DFT results

We ran GGA-PBEsol on Ba₂LiScO₄ (space group P4/mmm) (under biaxial strain of -0.5% in the (001) plane) and found that its effective mass of electrons is 0.51 m0. We ran PET-OMat-S (machine-learned potential) on ZrTa₃Si₄ (space group Pmmm) and found that its lowest optical-branch frequency at the BZ center (negative for an imaginary mode) is -95.01 1/cm. When CdHgZnS3 (space group P3m1) (+1% biaxial strain in the (0001) plane) is calculated with GGA-PBE (remark: without LO-TO splitting), the highest Γ-point phonon frequency is 303 1/cm. We ran GGA-PBE on AgReO₄ scheelite and found that its calculated direct gap E_g,dir is 2.479 eV. We ran r²SCAN on Fe2AlB2 (space group Cmmm) (+1.6% biaxial strain in the (001) plane) and found that its net magnetic moment μ is 0.59 μB/atom. In experiments on unstrained Fe2AlB2 (orthorhombic Fe2AlB2 type, Cmmm), the saturation moment per atom is 0.5 μB (powder, SQUID magnetometry). When ScAlN₂ (space group P3m1) is calculated with GW (G0W0@PBEsol), the calculated electronic band gap is 4.28 eV. We ran GGA-PBEsol on NbW₂Mo (space group P2/m) and found that its volume per atom is 16.0 Å3/atom. We ran PBE+D3(BJ) on AgSbF₂Br₂ (space group P4mm) and found that its electronic density of states near the Fermi level (within about 0.2 eV) is 0.090 states/eV per atom. When InGaN2 (space group P3m1) (P3m1 order with 12% unlike pairs) is calculated with BLYP (remark: doubtful: it includes the strain energy of another functional's geometry), the E_f is -0.13 eV per atom. When trigonal Te (space group P3121) (+1% biaxial strain in the (0001) plane, other dimensions held) is calculated with GGA-PBEsol, the lowest optical-branch frequency at the BZ center (negative for an imaginary mode) is 81.84 1/cm. We ran GGA-PBE on Li₃Au₅ (space group P3m1) and found that its density is 12.21 g/cm^3, its mean NN distance is 2.742 Å, its a is 2.919 Å, its length of lattice vector c is 18.54 Å and its avg. NN distance at the Au site (12 neighbors) is 2.902 Å. When Ga₂S₂Te (space group I4₁md) is calculated with optB86b-vdW, the effective mass of electrons is 0.42 m0.